Simulation summary

Compound	expt.	Method	Cell volume per atom [Å³ per atom]
gallium nitride (GaN)	volume 11.52 Å³/atom (diffraction)	r2SCAN+D3(BJ)	11